First-principles data

Task: estimate the PET-OMat-S (machine-learned potential) result for Ba2PtAs2 (#12) (remark: without LO-TO splitting).
Answer: maximum zone-center phonon frequency (no LO-TO splitting) 191 cm^-1

Q: What does v2-sregTM give for the (10-11) surface of LaY4Al2 (R-3m) (13.5 Å film)?
A: The work function Φ is 3.16 eV.

Task: estimate the r2SCAN result for As substituting for Bi in Sc2PBi (P63/mmc) (1 in 8).
Answer: unit-cell parameter a 3.927 Å, unit-cell edge length c 13.37 Å, average bond length at the dopant site (6 nearest neighbors) 2.829 Å and relative variation of the volume per atom -1.373 %

Q: What does PBEsol+DMFT give for HfCoNiZn (F-43m)?
A: The maximum long-time d-shell magnetic moment in the paramagnetic phase is 0.372 Bohr magnetons, the max. instantaneous d moment is 1.426 Bohr magnetons and the mass enhancement factor is 1.442.

Task: estimate the r2SCAN result for a (100)-oriented ScFe4P2 surface (#136) (10.2 Å thin film) (remark: doubtful).
Answer: work function Φ 4.67 eV

Task: estimate the PET-MAD-S 1.6+D3(BJ) (machine-learned potential) result for a sheet of Zr2TiS6 (C2/m) (2 layers).
Answer: cleavage energy Ecl 0.42 J/m²

Task: estimate the PBEsol result for SnPt3Te8 (#164).
Answer: calculated VBM–CBM gap 0.00 eV

Q: What does PBEsol give for a (100)-oriented H2MnOCl2 surface (#62) (13.3 Å thin film)?
A: The surface energy σ is 0.20 J/m².

Q: What does r2SCAN give for the point defect Pt_Sb in Sb2Se2Te (#166) (1 of 26 replaced) (remark: doubtful: it includes the strain energy of another functional's geometry)?
A: The substitution energy E_sub is 0.48 eV.

Task: estimate the PBEsol result for TiV5 (Cmmm).
Answer: V/N 13.5 A^3/atom

Q: What does HSE06 give for Pd substituting for Pt (site 2 of 3) in ZrTi4Pt3Si8 (Pm) (1 in 6)?
A: The average DOS within approximately ±0.4 eV of the Fermi level is 0.355 states/eV per atom.

Task: estimate the PBEsol+D3 result for the point defect V_K (q = 0) in CsKNaP (#164) (32-atom supercell, elemental reference states) (remark: doubtful: it includes the strain energy of another functional's geometry).
Answer: E_f 1.38 eV

Task: estimate the MGGAC result for a freestanding sheet of HfP2O6F2 (#164) (thickness of 3 layers).
Answer: electron affinity 2.83 eV

Q: What does r2SCAN give for beryllium monosulfide (#136)?
A: The median of the optical transition energies is 7.941 eV.

Q: What does optB88-vdW give for magnesium chromite (#141)?
A: The largest local spin magnetic moment μ_spin is 2.607 Bohr magnetons.
In experiments on it, the ordered moment is 1.63 μB (for Cr, neutron powder diffraction).

Q: What does r²SCAN-L give for the point defect S_Br in BaH2O7Br2 (#15) (1 of 4 replaced)?
A: The calculated ε(lowest unoccupied) − ε(highest occupied) is 1.500 eV.

Task: estimate the PBEsol+SOC result for the point defect Mo_Ga in alpha-copper(I) gallium oxide (Mo doping level: 25%).
Answer: net spin magnetic moment per cell 2.995 Bohr magnetons, largest local spin magnetic moment μ_spin 2.375 Bohr magnetons and maximum absolute m_orb over all atomic sites 0.059 Bohr magnetons

Q: What does HISS give for a (100)-oriented AgCu surface (#129) (8.5 Å thin film)?
A: The calculated VBM–CBM gap is 0.00 eV.

Task: estimate the r2SCAN result for a thin (0001)-oriented layer of Mn2Ga2Si (thickness: approx. 10 Å, indexing: ordered cell, substitution: Al for outermost Ga).
Answer: magnetic moment 0.93 Bohr magnetons per atom

Q: What does PBEsol give for Ta2NbFe8Ga (#156) (remark: doubtful)?
A: The average DOS within approximately ±0.4 eV of the Fermi level is 1.192 states/eV per atom, the spin polarization near the Fermi level is -3.42 % and the largest local spin magnetic moment μ_spin is 1.170 Bohr magnetons.

Task: estimate the PBEsol result for the point defect Lu_Y (6-fold site) in Y3CuO6 (#2) (1 of 9 replaced).
Answer: unit-cell parameter a 3.541 Å, cell parameter along the b axis 5.356 Å, unit-cell edge length c 6.798 Å, average bond length at the dopant site (6 nearest neighbors) 2.221 Å and relative variation of the volume per atom -0.373 %

Q: What does r2SCAN give for the (100) surface of Pb2OF2 (P42/nmc) (16.3 Å film)?
A: The calculated direct gap Eg,dir is 3.656 eV.

Task: estimate the TPSS result for a neutral Pt vacancy in K2PtTe2 (C2/m) (35-atom cell).
Answer: calculated maximum bandgap in the neighbourhood of the Fermi energy 0.681 eV and calculated ε(lowest unoccupied) − ε(highest occupied) 0.206 eV

Task: estimate the rev-vdW-DF2 result for a freestanding sheet of tritin tetraoxide (#14) (thickness of 2 layers).
Answer: hole effective mass (harmonic mean over directions) 0.860 m_0

Task: estimate the PET-OMAD-S (machine-learned potential) result for NbRh (#11).
Answer: E_form -0.43 eV atom⁻¹

Q: What does HSE06 give for the point defect Hf_Ga (q = 0) in Hf3Ti7Ga3Sb3 (#189) (simulation box of 32 atoms)?
A: The average DOS within approximately ±0.4 eV of the Fermi level is 0.514 states/eV per atom.

Q: What does MGGAC give for Rb2Se5 (#12)?
A: The conduction-band effective mass is 0.87 m_0.

Task: estimate the r²SCAN+rVV10 result for a (001)-oriented Ba2Pb surface (#62) (10.6 Å thin film).
Answer: surface energy σ 0.73 J/m²

Q: What does r2SCAN give for the point defect Be_Ir in D019 MoIr3 (1 of 18 replaced)?
A: The average DOS within approximately ±0.4 eV of the Fermi level is 0.605 states/eV per atom.

Task: estimate the vdW-DF3-opt1 result for a (110)-oriented titanium(IV) oxide-II surface (10.5 Å thin film).
Answer: calculated direct gap Eg,dir 2.730 eV
As measured, bulk TiO2 (anatase, I41/amd) has a smallest direct gap of 3.98 eV (experiment quoted from earlier work).

Q: What does HSE06 give for a (11-20)-oriented corundum-type divanadium trioxide surface (7.2 Å thin film) (remark: doubtful)?
A: The electron affinity is 4.13 eV.

Q: What does HISS give for a (010)-oriented RbCaBrI2 surface (#11) (6.9 Å thin film)?
A: The electron affinity is 2.17 eV.